Calculated properties

When Ca2SnO4 (Pbam) is calculated with r2SCAN, the E_form is -2.74 eV/atom.

We ran r2SCAN on BaSr2OsO6(O2) (P2/m) and found that its largest eigenvalue of κ_lat (r2SCAN, phonon BTE, T = 300 K) is 3.48 W m-1 K-1.

When MgHgZn2Se4 (I-42m) is calculated with r2SCAN, the largest eigenvalue of κ_lat (r2SCAN, phonon BTE, T = 300 K) is 2.86 W m-1 K-1.

We ran r²SCAN+rVV10 on InAgSiSe4 (I-4) and found that its total magnetic moment per atom is 0.00 μB/atom.

We ran HSEsol, of the electrons alone, at long wavelengths on Ga2Cu2Te3Se (C2) and found that its birefringence is 0.037 and its refractive index (RI) is 3.053.

We ran r2SCAN on the (10-11) face of GaHf3C2 (P6_3/mmc) and found that its surface formation energy is 2.29 J m⁻².

When ZnNa2O2 (P2_1/c) is calculated with TASK, the calculated direct–fundamental bandgap difference (TASK) is 0.00 eV.

We ran r2SCAN on NbS (P-6m2) and found that its shear elastic modulus is 106 GPa and its Young's modulus is 269 GPa.

When ErPO4 (I41/amd) is calculated with r2SCAN, the shear elastic modulus is 73 GPa and the Young's modulus is 191 GPa.

When SiS2 (Fd-3m) is calculated with r2SCAN, the largest eigenvalue of κ_lat (r2SCAN, phonon BTE, T = 300 K) is 12.39 W m-1 K-1.

When PuIn (P4/mmm) is calculated with r2SCAN, the volume per atom is 26.0 Å³/atom.

When KSbS2 (C2/c) is calculated with HSE06, the calculated minimum direct energy gap is 2.25 eV and the calculated band gap with SOC is 2.13 eV. Experiment gives it a band gap of 1.67 eV (polycrystal, 300 K, database entry flagged as not calculated).

We ran r2SCAN on Pd2Zr (I4/mmm) and found that its resistivity ρ at 300 K is 15.9 micro-ohm cm.

When Y5AgTe4 (I4/m) (temperature: 300) is calculated with Boltzmann equation in r²SCAN+rVV10 (remark: without scattering by electrons; metallic, and in good metals electrons carry most of the heat; the lattice part leaves out scattering by electrons, so may be too high), the average κL at room temperature (BTE, r2SCAN) is 14.48 W m-1 K-1, the lowest directional κL at room temperature (r2SCAN, phonon BTE) is 12.96 W m-1 K-1 and the lattice thermal conductivity anisotropy ratio κ_max/κ_min at room temperature (BTE, r2SCAN) is 1.35.

When Ba3Ag3Zn (C2/m) is calculated with r2SCAN, the bulk modulus K is 26 GPa.

When Zr4TcZn3 (P4/mmm) is calculated with r2SCAN, the calculated Eg is 0.00 eV.